DFT results

Nb₂CN [R3̄m]; LDA; lattice parameter a: 3.113 Å; c-axis lattice parameter: 15.25 Å
8H-ZnS [P63mc], P substituting for S (site 3 of 4), 4.17% P; r²SCAN; lattice parameter a: 3.801 Å; c-axis lattice parameter: 24.99 Å; average distance from the dopant site to its 4 nearest neighbors: 2.306 Å; volume change per atom: -0.042 %
CdMg, (110)-oriented film, film thickness ~8 Å; GGA-PBE; lattice parameter a: 5.212 Å; lattice parameter b: 6.022 Å; mean nearest-neighbour (NN) spacing: 2.980 Å; vertical distance between the top and bottom atoms: 6.065 Å
Al₂Mo₃Ti₃C₄ [P3m1], tin dopant on an aluminum site (Sn_Al) (next to 6 Al and 6 Mo), dopant: Sn, 12.5%; r²SCAN; lattice parameter a: 3.021 Å; c-axis lattice parameter: 18.68 Å; average distance from the dopant site to its 12 nearest neighbors: 2.928 Å; volume change per atom: 0.896 %
GeIn2Te4, sheet; r²SCAN; lattice parameter a: 4.254 Å; vertical distance between the top and bottom atoms: 10.37 Å
Cr3S4 [C2/m]; GGA-PBEsol (remark: not the ground state); lattice parameter a: 11.95 Å; lattice parameter b: 3.350 Å; c-axis lattice parameter: 5.880 Å; density ρ: 4.550 g/cc; mean nearest-neighbour (NN) spacing: 2.327 Å; ∠(a, c) of the conventional cell: 118.2 ° [measured: b = 3.428 Å (powder, X-ray diffraction, on the paper's own axes), density 4.11 g/cm³ (brezinaite)]
AlBN2 [Pmc21]; GGA-PBEsol; lattice parameter a: 2.818 Å; lattice parameter b: 5.023 Å; c-axis lattice parameter: 4.559 Å
GeSSe [P3m1]; PBE+D3(BJ); lattice parameter a: 3.509 Å; c-axis lattice parameter: 5.823 Å; density ρ: 4.912 g/cc; mean nearest-neighbour (NN) spacing: 2.479 Å; average interlayer spacing: 5.823 Å [measured: GeSSe (β): density 3.6 g/cm³ (after shock compression)]
NbTaSe₂Te₂ [P6̄m2]; PBE+D3(BJ); lattice parameter a: 3.509 Å; c-axis lattice parameter: 13.10 Å
K4ZnPAs [R3m]; r²SCAN; lattice parameter a: 5.684 Å; c-axis lattice parameter: 26.48 Å
Ga₅InP₆ [P1]; r²SCAN; lattice parameter a: 3.906 Å; lattice parameter b: 6.780 Å; c-axis lattice parameter: 10.34 Å
TiHfB₄ [P6/mmm], silver dopant on a titanium site (Ag_Ti), 1-in-4 replacement; r²SCAN; lattice parameter a: 3.102 Å; c-axis lattice parameter: 6.809 Å; average distance from the dopant site to its 12 nearest neighbors: 2.475 Å; volume change per atom: 2.729 %
ZnLi₂GeO₄ [Pc], nitrogen dopant on an oxygen site (N_O) (site 3 of 4), dopant: N, 6.25%; GGA-PBEsol; lattice parameter a: 5.045 Å; lattice parameter b: 5.461 Å; c-axis lattice parameter: 8.125 Å; average distance from the dopant site to its 4 nearest neighbors: 1.976 Å; volume change per atom: 0.740 %
Pt6GaBi [P4/mmm]; GGA-PBE; lattice parameter a: 4.072 Å; c-axis lattice parameter: 8.051 Å
shcherbinaite (V₂O₅), tin dopant on a vanadium site (Sn_V), dopant: Sn, 25%; PBE+D3(BJ); lattice parameter a: 3.647 Å; lattice parameter b: 12.33 Å; c-axis lattice parameter: 4.077 Å; average distance from the dopant site to its 5 nearest neighbors: 2.010 Å; volume change per atom: 1.233 %
NiPtSi₂ [P4mm]; GGA-PBEsol; lattice parameter a: 3.262 Å; c-axis lattice parameter: 4.844 Å; density ρ: 9.987 g/cc; mean nearest-neighbour (NN) spacing: 2.348 Å; shortest interatomic distance: 2.300 Å
3C-SiC [F4̄3m]; r²SCAN; lattice parameter a: 4.354 Å [measured: a = 4.358 Å (β)]
MoWS₂Te₂ [P3m1]; PBE+D3(BJ); lattice parameter a: 3.315 Å; c-axis lattice parameter: 12.93 Å
SnMgSSe [R3m]; LDA; lattice parameter a: 3.918 Å; c-axis lattice parameter: 19.45 Å; density ρ: 4.894 g/cc; mean nearest-neighbour (NN) spacing: 2.714 Å; shortest interatomic distance: 2.608 Å
Al₄CuW [Cmme]; GGA-PBEsol; lattice parameter a: 5.239 Å; lattice parameter b: 8.778 Å; c-axis lattice parameter: 8.583 Å
NbFeBa₂O₆ [P4/mmm], fluorine dopant on an oxygen site (F_O) (next to 1 Nb), dopant: F, 16.7%; GGA-PBE; lattice parameter a: 4.022 Å; c-axis lattice parameter: 8.761 Å; mean shortest interatomic distance from the doping site: 2.202 Å; volume change per atom: 3.587 %
AlMn₃ [Fm3̄m]; GGA-PBE (remark: not the ground state); lattice parameter a: 5.717 Å; density ρ: 6.817 g/cc; mean nearest-neighbour (NN) spacing: 2.476 Å; shortest interatomic distance: 2.476 Å [measured: AlMn3 (Fm-3m): a = 5.79 Å (film, 50 nm, X-ray diffraction)]
W3S5Te, sheet; GGA-PBEsol; lattice parameter a: 3.205 Å; lattice parameter b: 16.55 Å; vertical distance between the top and bottom atoms: 3.563 Å
Si₂GeC [P6₃mc], nitrogen dopant on a carbon site (N_C), 1-in-8 replacement; GGA-PBE; lattice parameter a: 3.495 Å; c-axis lattice parameter: 11.81 Å; average distance from the dopant site to its 4 nearest neighbors: 2.074 Å; volume change per atom: 0.765 %
GeSi3 [P-6m2], P substituting for Si (site 3 of 3), 4.17% P; r²SCAN; lattice parameter a: 3.872 Å; c-axis lattice parameter: 12.71 Å; average distance from the dopant site to its 4 nearest neighbors: 2.387 Å; volume change per atom: -0.324 %
AlTaHfC [P3̄m1]; r²SCAN; lattice parameter a: 3.169 Å; c-axis lattice parameter: 14.11 Å
zincblende ZnSe; GGA-PBE; lattice parameter a: 5.739 Å [measured: a = 5.67 Å (cubic)]
MoWN₂ [Pmm2], antimony dopant on a tungsten site (Sb_W), 1-in-8 replacement; GGA-PBEsol; lattice parameter a: 2.871 Å; lattice parameter b: 2.900 Å; c-axis lattice parameter: 4.961 Å; average distance from the dopant site to its 6 nearest neighbors: 2.368 Å; volume change per atom: 3.024 %
Ni₆Ca₂P₅ [I4/mmm], arsenic dopant on a phosphorus site (As_P) (site 1 of 3), dopant: As, 10%; GGA-PBEsol; lattice parameter a: 3.843 Å; c-axis lattice parameter: 23.74 Å; average distance from the dopant site to its 5 nearest neighbors: 2.361 Å; volume change per atom: 1.551 %
GaInN₂ [R3m]; GGA-PBE; lattice parameter a: 3.393 Å; c-axis lattice parameter: 33.49 Å
Al4P2AsSb [P-42m], Ge substituting for P, 1 in 8; GGA-PBE; lattice parameter a: 5.759 Å; c-axis lattice parameter: 5.760 Å; average distance from the dopant site to its 4 nearest neighbors: 2.494 Å; volume change per atom: 0.955 %
Ga2AlNAs2 [Imm2]; GGA-PBEsol; lattice parameter a: 3.703 Å; lattice parameter b: 3.780 Å; c-axis lattice parameter: 15.44 Å